First-principles data

Formula	Space group	Functional	Result	experiment
Al5N4	Cmc21	r2SCAN meta-GGA	formation energy from the elements -1.3 eV/atom	-
Mg$_2$Os$_2$O$_7$	I4$_1$22, no. 98	HSE06 hybrid DFT	calculated min. direct gap 1.89 eV	-
YZn2MoO6	R-3m	r2SCAN meta-GGA	formation energy from the elements -2.2 eV/atom	-
Sr$_3$Cd$_2$Pb$_2$	Immm, no. 71	r2SCAN meta-GGA	calculated bandgap energy 0.0 eV	-
SrVO$_3$	R$\bar{3}$m, no. 166	r2SCAN meta-GGA	elastic shear modulus 81 GPa; Young's modulus (Y) 209 GPa	SrVO3 (Pm-3m): shear modulus = 90 GPa, Young's modulus = 224 GPa
ZrO$_2$	Pbcn, no. 60	r2SCAN meta-GGA	formation energy from the elements -3.7 eV/atom	ZrO2 (baddeleyite, P21/c): formation enthalpy = -1100.6 kJ/mol, or -3.8023 eV/atom
FeGa$_2$Ge	Cmcm, no. 63	r2SCAN meta-GGA	cell volume per atom 15 Å³/atom	-
SmBiMoO5	P4/mmm	r2SCAN+rVV10	mass per unit volume 6.79 g/cm3; decomposition energy (negative if stable) 251 meV per atom	-